Computed values

We ran PBEsol on RaPbCl6 (R-3, rhombohedral) (keeping the RaSnCl6 lattice) and found that its conduction-band effective mass is 1.10 m₀.
We ran PET-OMat-S (machine-learned potential) on NiAg6 (I4/mmm, tetragonal) and found that its E_form is 0.08 eV/atom.
When B7As3Sb4 (R3, rhombohedral) (-2.4% (0001) biaxial strain) is calculated with HSE06, the unit-cell parameter a is 9.186 Å, the unit cell dimension c is 8.773 Å, the ρ is 6.119 g/cm3, the nearest-neighbor distance averaged over all atoms is 2.099 Å, the smallest first-neighbour distance of antimony is 2.184 Å and the distance from Sb to its farthest first-shell neighbor is 2.253 Å.
We ran GW (G₀W₀@PBE) on β-quartz SiO2 and found that its calculated minimum direct energy gap is 8.927 eV. As measured, SiO2 (P42/mnm) has an optical gap of 8.75 eV (single crystal, 290 K, optical absorption threshold).